DFT-PBEsol gives AsLiMn (space group #129) (under biaxial strain of -0.5% in the (100) plane) a c of 6.008 angstrom, a mass per unit volume of 4.576 g/cc, an average nearest-neighbor distance ⟨d$_{NN}$⟩ of 2.505 angstrom, a shortest center-to-vertex distance in the Mn coordination polyhedron of 2.462 angstrom, a longest Mn bond length in the first coordination shell of 2.467 angstrom and a (100) out-of-plane strain of 0.274 %. In experiments on unstrained AsLiMn (LiMnP type, P4/nmm), the density is 4.02 g/cm³ (measured density). In experiments on unstrained AsLiMn (P4/nmm), a = 4.263, c = 6.179 Å (diffraction).
DFT-HSE06 gives MnS$_{6}$Y$_{2}$Zr (space group #146) (under biaxial strain of -1.6% in the (10$\bar{1}$0) plane) a c of 17.58 angstrom, a mass per unit volume of 3.793 g/cc, an average nearest-neighbor distance ⟨d$_{NN}$⟩ of 2.554 angstrom, a shortest center-to-vertex distance in the Zr coordination polyhedron of 2.509 angstrom, a longest Zr bond length in the first coordination shell of 2.611 angstrom and a (10$\bar{1}$0) out-of-plane strain of 1.666 %.
DFT-r2SCAN predicts that TiPdNiAl (space group P-6m2) (-2% biaxial strain in the (10-10) plane) has a c of 7.816 angstrom, a mass per unit volume of 7.043 g/cc, an average nearest-neighbor distance ⟨d$_{NN}$⟩ of 2.479 angstrom, a shortest center-to-vertex distance in the Ti coordination polyhedron of 2.590 angstrom, a longest Ti bond length in the first coordination shell of 2.973 angstrom and a (10$\bar{1}$0) out-of-plane strain of 1.845 %.
DFT-r2SCAN predicts that PSbTi$_{2}$ (space group #194) (+2% [11$\bar{2}$0] uniaxial strain) has a c of 12.47 angstrom, a mass per unit volume of 5.668 g/cc, an average nearest-neighbor distance ⟨d$_{NN}$⟩ of 2.541 angstrom, a shortest center-to-vertex distance in the Sb coordination polyhedron of 2.813 angstrom, a longest Sb bond length in the first coordination shell of 2.826 angstrom and an average transverse strain of -0.537 %.